Crystal; Symmetry; Case; Functional; Remark; Atomic volume [Å³/atom]; observed
LaCo2B2; I4/mmm, No. 139; -; DFT (LDA); -; 12.5; -
Mo6GeSi2; P-62m, No. 189; -; DFT-PBEsol; -; 14.6; -
Cd2GeSiAs4; I-4, No. 82; -; DFT-HSE06; -; 24.7; -
SrAu2GeSn; Imm2; -; DFT-PBEsol; -; 22.5; -
Pb2LaTaO6; R-3, No. 148; -; CAM-B3LYP; -; 15.8; -
Nb2B3; Imm2, No. 44; -; PET-OMat-S (machine-learned potential); -; 10.8; -
NbMo2Si6; C222; +1% biaxial strain in the (001) plane; r2SCAN+rVV10; -; 13.8; -
Ba3Sc4O9; R-3m, No. 166; -; TM; -; 14.5; -
CuInSnTe3Se; P1, No. 1; -; DFT-PBEsol; -; 30.2; -
In3Ga2P3As2; R3m; -; DFT-HSE06; -; 24.6; -
PdAg5; P2/m, No. 10; -; DFT-PBEsol; -; 16.2; -
Cs2KBr3; P-3m1, No. 164; -; DFT-HSE06; -; 45.2; -
Zn3S2Te; I-4m2; +2.4% biaxial strain in the (001) plane; DFT-PBEsol; -; 22.2; -
Hg3Zn5S5Se3; P3m1, No. 156; -2.4% (0001) biaxial strain; PET-OMAD-S (machine-learned potential); -; 21.8; -
Tl4InP3S3; Pmm2, No. 25; -; DFT-r2SCAN; -; 28.2; -
TaNb5S6; P-31m, No. 162; +1% (0001) biaxial strain; r2SCAN+SOC; -; 15.7; -
Ga3PSb2; P3m1, No. 156; -; DFT-r2SCAN; -; 25.9; -
Hf2V3Co; R-3m; -; DFT-HSE06; -; 15.4; -
FeAl; Imma, No. 74; +2% (001) biaxial strain; PET-OMat-S (machine-learned potential); -; 12.8; unstrained FeAl (Pm-3m): volume 12.32 Å³/atom (diffraction)
LaFAt2; R3m, No. 160; -; BEEF-vdW; -; 36.1; -
Sc2RuCo3; R-3m, No. 166; -; HISS; doubtful; 15.6; -
Si5C; I-4m2, No. 119; -; DFT-HSE06; -; 16.4; -
Zn6S5Te; Cm, No. 8; +1% [010] uniaxial strain; Stillinger-Weber (force field); -; 21.5; -
LaZrSbO6; P312, No. 149; -; r2SCAN+D3(BJ)-ATM; -; 14.4; -
CsVOBrCl3; P1, No. 1; -; DFT (LDA); -; 24.8; -
ordered SrGa0.5Al3.5; P-4m2, No. 115; -; SevenNet-0 (machine-learned potential); -; 22.4; -
W5Fe; P4/mmm, No. 123; -; TM; -; 15.1; -
Hf6NbCr2In3; Cmmm; -; HSEsol; -; 19.2; -
BeZnS2; Pmn21; -; r2SCAN+SOC; -; 16.8; -
Co4PdPt3; I4/mmm, No. 139; -; DFT-PBEsol; -; 12.9; -
Ca2VO3; Immm, No. 71; +1.6% [010] uniaxial strain; DFT-HSE06; -; 12.5; -
InTe; R-3m, No. 166; -; r2SCAN+D4; -; 36.4; InTe (Fm-3m): volume 29.22 Å³/atom (diffraction)